First-principles data

With r2SCAN meta-GGA, we obtain for CrSi2-type WAl2 (P6222) a cell volume per atom of 15.2 Å³/atom.
With DFT (PBEsol), we obtain for LiNiSb (R-3m) a cell volume per atom of 16.4 Å³/atom.
With r2SCAN meta-GGA, we obtain for Mg2PaN3 (C2/m) a cell volume per atom of 12.6 Å³/atom.
With r2SCAN meta-GGA, we obtain for LiYS2 (P-3m1) a cell volume per atom of 20.8 Å³/atom.
With r2SCAN+rVV10, we obtain for BaCuS4 (P4/m) a cell volume per atom of 25.5 Å³/atom.
Calculations on Ta2Te (P4/nmm) with optB86b-vdW yield a cell volume per atom of 21.5 Å³/atom.
With r2SCAN meta-GGA, we obtain for GaAl3O6 (Pna21) a cell volume per atom of 9.2 Å³/atom.
Calculations on XeCl2 (xenon(II) chloride) (P42/mnm) with r2SCAN+D3 yield a cell volume per atom of 48.5 Å³/atom.
With r2SCAN meta-GGA, we obtain for ThBiSb (Pnma) a cell volume per atom of 31.0 Å³/atom.
Calculations on Cr8Al3B6 (Cmmm) with r2SCAN meta-GGA yield a cell volume per atom of 9.8 Å³/atom.
Calculations on TlCoO2 (P21/m) with r2SCAN+U yield a cell volume per atom of 15.0 Å³/atom.
With r2SCAN meta-GGA, we obtain for IrB (iridium monoboride) (Cmcm) a cell volume per atom of 11.5 Å³/atom.
Calculations on Mn2Be (I4/mcm) with r2SCAN meta-GGA yield a cell volume per atom of 11.7 Å³/atom.
Calculations on Li3YF6 (Pmn21) with r2SCAN meta-GGA yield a cell volume per atom of 10.8 Å³/atom.
With r2SCAN meta-GGA, we obtain for LaTcPO (P4/nmm) a cell volume per atom of 17.8 Å³/atom.
With r2SCAN+rVV10, we obtain for SrPuCl4 (C2/c) a cell volume per atom of 26.6 Å³/atom.
With r2SCAN+rVV10, we obtain for ThOsBe (Imma) a cell volume per atom of 17.1 Å³/atom.
Calculations on CoAlV2O8 (Pm) with DFT (PBE) yield a cell volume per atom of 10.5 Å³/atom.
Calculations on Rb4Ag3Sn14Sb6 (Pm-3) (nonmagnetic calculation) with r2SCAN+rVV10 yield a cell volume per atom of 33.5 Å³/atom.
Calculations on Ba8Ti3SiS16 (Pm) with r2SCAN meta-GGA yield a cell volume per atom of 28.2 Å³/atom.
With rev-vdW-DF2, we obtain for LiBrO3·H2O (P1) a cell volume per atom of 11.4 Å³/atom.
Calculations on CuReO4 (P3121) with r2SCAN meta-GGA yield a cell volume per atom of 16.8 Å³/atom.
With r2SCAN+rVV10, we obtain for Sr(BF4)2 (strontium tetrafluoroborate) (Fm-3m) a cell volume per atom of 16.4 Å³/atom. In experiments on Sr(BF4)2 (Pbca), the volume is 14.03 Å³/atom (296 K, diffraction).
Calculations on Ba2Si2TeO8 (P4bm) with r2SCAN meta-GGA yield a cell volume per atom of 16.2 Å³/atom.